DFT results

crystal	symmetry	system	functional	average volume per atom [Å³ per atom]	expt.
NiCs2BrCl5	I4mm, #107	-1.2% biaxial strain in the (001) plane	HSE06 hybrid DFT	31.4	-
SrMnO3	R-3c	no spin	DFT (PBEsol)	10.5	SrMnO3 (P63/mmc): volume 11.64 Å³/atom (diffraction)